Computed values

When HfN (Fm-3m) is measured, the volume is 11.53 Å³/atom (diffraction). We ran AM05 on δ-HfN and found that its cell volume per atom is 11.4 Å³/atom.
When tetragonal V<sub>5</sub>B<sub>2</sub>Si (I4/mcm) (-2% biaxial strain parallel to (001)) is calculated with AM05, the D(E) averaged from about 0.4 eV below to about 0.4 eV above E<sub>F</sub> is 0.442 states/eV per atom, the E(ε) − E(0) is 15.60 meV atom⁻¹ and the mean in-plane normal stress in the tension-positive convention is -11.81 GPa.
When CdMn2SnO6 (P-3m1) is calculated with PBEsol, the E<sub>f</sub> is -1.48 eV/atom.
We ran HSE06@PBE on InGaPAs (R3m) (+1% biaxial strain in the (0001) plane, other dimensions held) and found that its calculated bandgap is 0.46 eV.
We ran PBE+D3(BJ) on Zn2PI (P3m1) (remark: without LO-TO splitting) and found that its highest optical phonon frequency at Γ is 351 1/cm.
We ran PBE+D3 on hexagonal close-packed Mg (-2.4% biaxial strain parallel to (11-20)) (remark: doubtful) and found that its E(ε) − E(0) is 6.887 meV atom⁻¹.
Experimentally, PbTiO3 (P4mm) has an electronic permittivity of 7 (300 K) and a refractive index of 2.75 (tetragonal, at 589 nm). We ran PBE on tetragonal PbTiO3 (P4mm) and found that its relative permittivity ε<sub>r</sub> (electronic contribution, averaged over directions) is 6.984, its orientationally averaged refractive index in the long-wavelength limit is 2.643 and its signed birefringence (n<sub>ε</sub> − n<sub>ω</sub>) is -0.105.
When tetragonal InGa<sub>4</sub>As<sub>5</sub> (I-4m2) is calculated with PBEsol (remark: without LO-TO splitting), the highest optical phonon frequency at Γ is 268 1/cm.
Measurements on CaTiO3 (Pnma) find a formation enthalpy of -1661 kJ/mol (298 K, Kubaschewski's thermochemical tables). We ran SCAN on cubic CaTiO3 (Pm-3m) and found that its E<sub>f</sub> is -3.46 eV/atom.
When tetragonal LuYSc<sub>2</sub>O<sub>6</sub> (P4/mmm) is calculated with HSE06, the calculated smallest direct gap is 4.014 eV.
When trigonal V<sub>2</sub>CN (P-3m1) (+1% [0001] uniaxial strain) is calculated with PBEsol, the total magnetic moment per atom is 0.09 μB/atom.
When orthorhombic ScTaO<sub>2</sub> (Pnnm) (+0.5% biaxial strain parallel to (100)) is calculated with PBEsol, the cell parameter a is 4.929 Å, the b is 6.118 Å, the lattice parameter c is 2.845 Å, the theoretical density is 9.985 g/cm³, the avg. NN distance r<sub>NN</sub> is 2.242 Å and the smallest first-neighbour distance of oxygen is 2.242 Å.
When CdSiO3 (P21/c) at ambient pressure is measured, the band gap is 5.1 eV (powder, 10 K, synchrotron UV-VUV luminescence excitation edge). We ran r²SCAN on orthorhombic CdSiO<sub>3</sub> (Pmn2<sub>1</sub>) (at a pressure of 2 GPa) and found that its calculated smallest direct gap is 2.458 eV.
When AlGaB2P4 (P-42m) is calculated with WC, the cell volume per atom is 15.7 Å³/atom.
We ran MACE-MPA-0 (machine-learned potential) on Hf2ZrSnO8 (Pmm2) (remark: without LO-TO splitting) and found that its highest optical phonon frequency at Γ is 658 1/cm.
When hexagonal WAsI (P-6m2) is calculated with PBE+D3(BJ), the cell parameter a is 3.353 Å, the lattice parameter c is 12.73 Å, the theoretical density is 10.34 g/cm³, the avg. NN distance r<sub>NN</sub> is 2.674 Å, the smallest first-neighbour distance of iodine is 2.797 Å and the longest I–neighbour distance in the first coordination sphere is 2.797 Å.